Computed values

VSeBr in P21/m (at 6 GPa) was studied in r2SCAN+D3(BJ)+SOC, where its calculated bandgap equals 0.5 eV.
Within HSE06 hybrid DFT, orthorhombic AlCuPt2 in No. 47 is found to have a calculated bandgap of 0.0 eV.
cubic Ag3Pd in No. 221 was studied in HISS, where its calculated bandgap equals 0.0 eV.
hexagonal Al3Hf2Zr2 in No. 191 was studied in HISS, where its calculated bandgap equals 0.0 eV.
BaAu2GaGe in I-4m2 (-2.25% biaxial strain in the (110) plane) was studied in HSE06 hybrid DFT, where its calculated bandgap equals 0.0 eV.
MoN2 in P63/mmc (at 2.5 GPa) was studied in MGGAC, where its calculated bandgap equals 1.2 eV.
Within r2SCAN meta-GGA, tetragonal La5Te in No. 123 (fixed Y5Te cell) is found to have a calculated bandgap of 0.0 eV.
Within r2SCAN+SOC, tetragonal AuI4Li2Na in No. 121 (fixed NaLi2AgI4 cell) is found to have a calculated bandgap of 2.6 eV.
orthorhombic scandium vanadate in No. 63 was studied in TM, where its calculated bandgap equals 3.1 eV. When ScVO4 (I41/amd) is measured, the optical gap is 3.49 eV (77 K, lowest band of the luminescence excitation spectrum).
Within vdW-DF3-opt2, Ca2AuO2Br in R-3m (-1.5% biaxial strain in the (0001) plane) is found to have a calculated bandgap of 3.0 eV.
rhombohedral As2Sc3 in No. 166 was studied in HISS, where its calculated bandgap equals 0.0 eV.
Within HSE06 hybrid DFT, trigonal GeSi5 in No. 156 (-0.75% biaxial strain parallel to (0001)) is found to have a calculated bandgap of 1.1 eV.
tetragonal CdRh5 in No. 123 (+2.4% uniaxial deformation along [110]) was studied in TASK, where its calculated bandgap equals 0.0 eV.
Within GW (G0W0@PBEsol), triclinic ordered AgBSe0.5S1.5 in No. 1 is found to have a calculated bandgap of 2.4 eV.
Within revTPSS, cubic BiCo4In4Sb3 in No. 215 is found to have a calculated bandgap of 0.0 eV.
Within LAK, tetragonal AlV3 in No. 123 (-1.6% biaxial strain parallel to (100)) is found to have a calculated bandgap of 0.0 eV. Experiment gives unstrained AlV3 (phase not stated) a band gap of 0 eV (a metal, no gap).
cubic ordered Mg0.25Zn0.75O in No. 215 (-4.5% uniaxial deformation along [001]) was studied in HSE06 hybrid DFT, where its calculated bandgap equals 3.0 eV. When Mg0.25Zn0.75O (alloy, P63mc) is measured, the band gap is 3.83 eV (film, optical absorption).
Within HSE06 hybrid DFT, B-type scandium oxide is found to have a calculated bandgap of 5.3 eV. In experiments on Sc2O3 (Ia-3), the band gap is 6.3 eV.
tetragonal GaLa2RuSb in No. 123 was studied in vdW-DF-cx, where its calculated bandgap equals 0.0 eV.
Within DFT-LDA, tetragonal Ga3LaZn in No. 119 is found to have a calculated bandgap of 0.0 eV.
Within mBJ, wolframite indium tantalate (sheared by +2.25% between the [100] and [010] axes) is found to have a calculated bandgap of 5.3 eV.
rhombohedral AcBrGeMg in No. 166 was studied in HSE06+D3(BJ), where its calculated bandgap equals 1.3 eV.
monoclinic ordered Cs0.5Rb0.5InI3 in No. 8 (fixed CsRbIn2Br6 cell) was studied in HSE06 hybrid DFT, where its calculated bandgap equals 2.7 eV.
Within HLE17, rhombohedral CrInO2 in No. 166 (biaxially strained by +1.5% in the (11-20) plane, cell otherwise fixed) is found to have a calculated bandgap of 0.0 eV.